Calculated properties

When the (100) surface of LaNiRhSn2 [P4/nmm] (4.4 Å film) is calculated with r2SCAN, the E_surf is 1.08 J/m^2.

When a two-dimensional structure of lutetium lead chloride Lu2PbCl2 [R-3m] (1 layer) is calculated with PET-OMAD-S (machine-learned potential) (remark: doubtful: it includes the strain energy of another functional's geometry), the E_f is -1.27 eV/atom.

When Mg2HgZnSeS3 [Cm] is calculated with PET-OMat-S (machine-learned potential), the E_f is -0.91 eV/atom.

When the Nb-V-Rh compound Nb2V3Rh [P63/mmc] is calculated with PET-OMat-S (machine-learned potential), the arithmetic mean of the Voigt and Reuss shear moduli is 64.23 GPa, the Hill Young's modulus EH is 172.8 GPa, the elastic stiffness coefficient c11 is 266.8 GPa, the elastic stiffness coefficient c12 is 129.7 GPa, the elastic stiffness coefficient c13 is 148.8 GPa and the elastic stiffness coefficient c33 is 292.8 GPa.

We ran HSE06 on the (110) surface of α-PbO2-type SnO2 [Pbcn] (7.3 Å film) and found that its calculated Eg^dir is 3.178 eV. Measurements on SnO2 (Pbcn) find a band gap of 3.74 eV (film, optical transmission).

When Cu5SbAs2Se8 [P1] (middle pair) is calculated with PBEsol, the near-Fermi-level density of states (DOS, window half-width ≈ 0.4 eV) is 0.432 states/eV per atom.

We ran r2SCAN on zirconium-site tungsten in Y-Zr-Pt compound YZr2Pt9 [P4/mmm] (1 in 4) and found that its near-Fermi-level density of states (DOS, window half-width ≈ 0.4 eV) is 0.284 states/eV per atom.

When manganese-site iron in LiMnPO4 [Cmcm] (1 in 4) is calculated with PBEsol (remark: not the ground state), the calculated widest DOS gap near the Fermi level EF is 0.774 eV and the calculated E_gap (HOMO-LUMO) is 0.367 eV.

We ran LDA on TiPdGe [P-6m2] and found that its near-Fermi-level density of states (DOS, window half-width ≈ 0.4 eV) is 0.659 states/eV per atom.

We ran PBEsol on nickel-site aluminum (site 2 of 2) in Sc-Co-Ni compound Sc4CoNi3 [P4/mmm] (1 in 12) and found that its near-Fermi-level density of states (DOS, window half-width ≈ 0.4 eV) is 0.669 states/eV per atom, its spin polarisation near the Fermi level is 1.32 % and its maximum site-projected spin moment is 0.525 Bohr magnetons.

We ran r2SCAN on a (001) surface slab of Sc2Ti2CBi2 (about 15 Å thick (on the ordered crystal's own axes), with Hf for the outermost Sc) and found that its near-Fermi-level density of states (DOS, window half-width ≈ 0.2 eV) is 0.632 states/eV per atom.

When Cu substituting for Ni in MgNiSi [P4/nmm] (1 in 8) is calculated with WC (remark: doubtful: it includes the strain energy of another functional's geometry), the substitution energy is 0.80 eV.